DFT results

Calculations on rock salt sodium bromide [Fm-3m] (+1.2% biaxial strain in the (001) plane) with PBE yield a volume of 27.8 Å³/atom. In experiments on unstrained NaBr (Fm-3m), the volume is 26.65 Å³/atom (305 K, diffraction).
With PBEsol, we obtain for Pb3Ti2SnO9 [P4/mmm] a volume of 12.5 Å³/atom.
With PET-MAD-S 1.6+D3(BJ) (machine-learned potential), we obtain for GaY3N4 [P3m1] (remark: doubtful: it relaxed to a cell whose proportions differ from the given one's by over 8%) a volume of 15.7 Å³/atom.
With PBEsol, we obtain for Cd4ZnTe5 [Cm] (-0.5% biaxial strain in the (001) plane) a volume of 32.4 Å³/atom.
With SCAN, we obtain for FeCo2Pt [C2/m] a volume of 12.5 Å³/atom.
With PBEsol, we obtain for YPaO4 [I41/amd] (+4.5% biaxial strain in the (001) plane) a volume of 13.5 Å³/atom.
With EAM (force field), we obtain for CuAl7 [Pmmm] a volume of 16.1 Å³/atom.
With PET-OMat-S (machine-learned potential), we obtain for In2GaNAs2 [P3m1] a volume of 22.8 Å³/atom.
With PBEsol, we obtain for cubic Heusler Ni2MnGa a volume of 11.6 Å³/atom.
With PBEsol, we obtain for lead sesquioxide (Pb2O3) [P21/c] (+2.4% uniaxial strain along [100]) a volume of 15.5 Å³/atom. As measured, unstrained Pb2O3 (P21/c) has a volume of 15.28 Å³/atom (diffraction).
With PBE, we obtain for Pb4Zn2SeTe5 [Pm] (-1.6% biaxial strain in the (010) plane) a volume of 33.8 Å³/atom.
Calculations on TaPt3S2Se6 [Pm] (+2% biaxial strain in the (010) plane) with PBE+D3(BJ) yield a volume of 20.9 Å³/atom.